DFT results

| crystal | symmetry | case | method | remark | result | expt. |
|---|---|---|---|---|---|---|
| L21 FeCo₂Ge | - | +2% biaxial strain in the (001) plane | DFT (LDA) | doubtful: the average over energy may be far from the value at the Fermi level itself, and can even change the other way | N(E) within ~0.2 eV of E_F 1.246 states/eV per atom | - |
| Li2CaAg2P2 | R-3m | -1.6% biaxial strain in the (10-10) plane | PET-MAD-S 1.6 (machine-learned potential) | - | V/N 17.1 A^3/atom | - |
| rhombohedral Cu₄In₃Sn₃Sb₂ | R3m, no. 160 | - | MACE-MPA-0 (machine-learned potential) | without LO-TO splitting | maximum zone-center phonon frequency (no LO-TO splitting) 126 cm^-1 | - |
| trigonal Lu₂Pt₃PdGa₂ | P3m1, no. 156 | - | MS-B86bl | - | N(E) within ~0.2 eV of E_F 0.533 states/eV per atom | - |
| cubic Ba₂ZnSeO₆ | Fm3̄m, no. 225 | -1.2% uniaxial strain along [001] | DFT (r2SCAN) | - | V/N 12.7 A^3/atom | - |
| tetragonal YZrN₂ | P4/mmm, no. 123 | - | DFT (LDA) | - | formation energy from the elements -2.12 eV/atom | - |
| FeB-type MnB | Pnma | - | DFT (PBEsol) | - | V/N 8.1 A^3/atom | volume = 8.58 Å³/atom (diffraction) |
| cubic LiLuNiPb | F4̄3m, no. 216 | - | DFT (PBEsol) | - | CBM effective mass 0.66 m_0 | - |
| trigonal TiPt₃S₃Se₅ | P3m1, no. 156 | - | rVV10 | - | C33 35.68 GPa; C44 20.60 GPa; ν_H 0.252 | - |
| vacancy-ordered double perovskite Rb₂SeBr₆ | - | +1.2% uniaxial strain along [111] | LAK | - | hole effective mass m_h* harmonically averaged over directions 1.879 m_0 | - |
| tetragonal Ti₇Bi | I4/mmm, no. 139 | +3% biaxial strain in the (110) plane | DFT (r2SCAN) | - | V/N 19.0 A^3/atom | - |
| monoclinic K₂NiPbO₄ | P2/m, no. 10 | - | DFT (r2SCAN) | doubtful | hole effective mass m_h* harmonically averaged over directions 1.560 m_0 | - |
| Hg2NBr | P63/mmc | - | DFT (r2SCAN) | - | CBM effective mass 0.28 m_0 | - |
| trigonal Hf₄SnS₇Se₃ | P3m1, no. 156 | +2.4% uniaxial strain along [11-20] | HSE06+D3 | - | calculated smallest valence-to-conduction band gap at the same k-point 2.048 eV; E_strain 5.158 meV per atom; uniaxial stress (tension positive) 2.930 GPa | - |
| tetragonal Sr₂ScPt₄Ga₃ | P4̄m2, no. 115 | - | mBEEF | - | N(E) within ~0.2 eV of E_F 0.452 states/eV per atom | - |
| monoclinic CuNi₂Se₄ | C2/m, no. 12 | - | PBEsol+DMFT | - | largest persistent d-electron local moment in the paramagnet 0.143 Bohr magnetons; largest instantaneous d-electron local moment 1.093 Bohr magnetons; quasiparticle mass enhancement 1.205 | - |
| monoclinic FePtSb₆ | C2/m, no. 12 | - | PET-OMat-S (machine-learned potential) | - | V/N 25.2 A^3/atom | - |
| trigonal HfPtS₃Te | P3m1, no. 156 | +4.5% uniaxial strain along [0001], other dimensions held | HSE12s | doubtful: the result may have an error that comes from the set-up or the analysis | power reflection coefficient at 589 nm 43.61 %; refractive index n (λ = 589 nm) 4.373; extinction coefficient at 589 nm 1.466 | - |
| CaZr2Mo | P4/mmm | - | PET-OMat-S (machine-learned potential) | - | bulk elastic modulus 56 GPa | - |
| monoclinic LaY₃Ge₂Mo₂O₁₆ | C2, no. 5 | +1.5% biaxial strain in the (010) plane | DFT (PBEsol) | doubtful | hole effective mass m_h* harmonically averaged over directions 3.847 m_0 | - |
| trigonal SnWMoS₆ | P3m1, no. 156 | - | rev-vdW-DF2 | - | N(E) within ~0.2 eV of E_F 0.279 states/eV per atom | - |
| trigonal Ba₂NiPtS₆ | P3m1, no. 156 | - | DFT (PBEsol) | - | V/N 21.6 A^3/atom | - |
| trigonal MgScPt₂Ga₂ | P3̄m1, no. 164 | - | HSEsol | - | N(E) within ~0.2 eV of E_F 0.338 states/eV per atom | - |
| monoclinic IrCo₂Ni₈ | C2/m, no. 12 | -1% uniaxial strain along [010] | PET-OMat-S (machine-learned potential) | - | E_strain 0.529 meV per atom; uniaxial stress (tension positive) -1.503 GPa | - |